First-principles data

tungsten diboride(101̄1) slab (space group R3̄m), thickness t = 12.3 Å by HSE06 hybrid DFT => calculated band-gap energy 0.00 eV; vs expt.: bulk WB2 (P63/mmc): band gap 0 eV (metallic, no gap)
Nb₂Ni₂GeSi(110) slab (space group Pmc2₁), thickness t = 9.8 Å by HSE12s (remark: doubtful: it includes the strain energy of another functional's geometry) => γ_surf 2.73 J m-2
Ga₂V₂O₇(010) slab (space group C2/m), thickness t = 8.5 Å by HISS => E_vac − E_CBM 4.27 eV
Nb₄ZnSi (space group P4/mcc) by PET-OMAD-S (machine-learned potential) => volume 16.1 Å³ per atom
TaNb₇N₈ (space group P6̄m2) by OFR2 => mean density of states in a window of roughly ±0.4 eV centred on EF 0.200 states/eV per atom
WC-type MoN (space group P-6m2), La substituting for Mo, 5.56% La by DFT (PBEsol) => mean density of states in a window of roughly ±0.4 eV centred on EF 0.543 states/eV per atom
TaNb3W2C3 (space group P3m1), neutral Nb-on-Ta antisite, 36-atom cell, from the pure elements by HSE06 hybrid DFT (remark: doubtful: it includes the strain energy of another functional's geometry) => energy of formation 0.16 eV
TaSn₃S₂Se₆ (space group P3m1), Se_Sn⁰ defect (site 3 of 3), 48-atom supercell, referenced to the pure elements by HSE06+D3(BJ) (remark: doubtful: it includes the strain energy of another functional's geometry) => energy of formation 2.42 eV
Nb₆Ni₇, film with its surfaces parallel to the (101̄1) planes, approx. thickness 8 Å, Ta instead of the outermost Nb by HSE06 hybrid DFT => work function φ 4.26 eV
Ca₂RhF₈(001) slab (space group C2/m), thickness t = 8.5 Å by r2SCAN meta-GGA => highest spin magnetic moment among all atomic sites 0.623 μ_B
YCuAl (space group P6̄2m) by PET-OMat-S (machine-learned potential) => volume 19.1 Å³ per atom
Cd8SeS3Te4 (space group Pm) by DFT-LDA (remark: doubtful: it includes the strain energy of another functional's geometry) => mixing enthalpy with respect to R3m Cd₂SeTe and R3m Cd₂STe 0.646 meV per atom
CdHg3ZnS5 (space group Cm), neutral S vacancy (site 2 of 5), 30-atom cell by HISS+SOC => calculated widest band gap in the vicinity of the Fermi level 1.650 eV, calculated energy gap between occupied and unoccupied states 1.650 eV
YCuIn5 (space group P4/mmm), neutral Cu-on-In antisite (12-fold site), 28-atom cell by r2SCAN+SOC => mean density of states in a window of roughly ±0.4 eV centred on EF 0.405 states/eV per atom
wurtz-stannite copper cadmium tin sulfide, Zn_Cd defect, 1 in every 4 substituted by DFT (PBEsol) => substitutional energy -0.29 eV
CuNiO₂(100) slab (space group C2/m), thickness t = 9.7 Å by r2SCAN+rVV10 (remark: doubtful) => γ_surf 1.03 J m-2
Bi₂Si₃O₉ (space group P6₃/m) by OFR2 (remark: doubtful: it includes the strain energy of another functional's geometry) => ΔHf -2.25 eV/atom
Au3Sn2Sb (space group C2/c), (001) surface, 9.5 Å film by DFT (PBEsol) => γ_surf 0.71 J m-2
MgLa₂Y(100) slab (space group C2/m), thickness t = 10.5 Å by DFT (PBEsol) => γ_surf 0.92 J m-2
Cd₂Hg₄SeS₅ (space group P1) by MACE-MPA-0+D3(BJ) (machine-learned potential) => G_Hill 12.51 GPa, modulus of elasticity (Hill average) 34.85 GPa, ω_max(Γ) of the simulation cell 273.3 1/cm, mixing enthalpy with respect to Cc CdHg₂Se₃ and Cc CdHg₂S₃ 3.000 meV per atom, ν (Hill average) 0.393, aggregate compressional wave velocity VP 3.269 km s⁻¹
Co₄Zn(110) slab (space group I4/m), thickness t = 7.8 Å by DFT (PBEsol) => work function φ 4.49 eV
La2FeO4 (space group I4/mmm) by DFT (PBEsol) => calculated density 7.269 g/cm³, mean nearest-neighbour distance 2.131 Å, a 3.756 Å, lattice parameter c 12.88 Å, average distance d_avg from Fe to the 4 nearest atoms 1.878 Å
Y₂Sc₂GaN₅ (space group R3m), Nᵢ⁰ defect, 30 atoms per supercell by HSE06 hybrid DFT => calculated widest band gap in the vicinity of the Fermi level 0.521 eV, calculated energy gap between occupied and unoccupied states 0.000 eV
hafnia(001) slab (space group C2/m), thickness t = 8.1 Å by MACE-MPA-0+D3(BJ) (machine-learned potential) => γ_surf 1.42 J m-2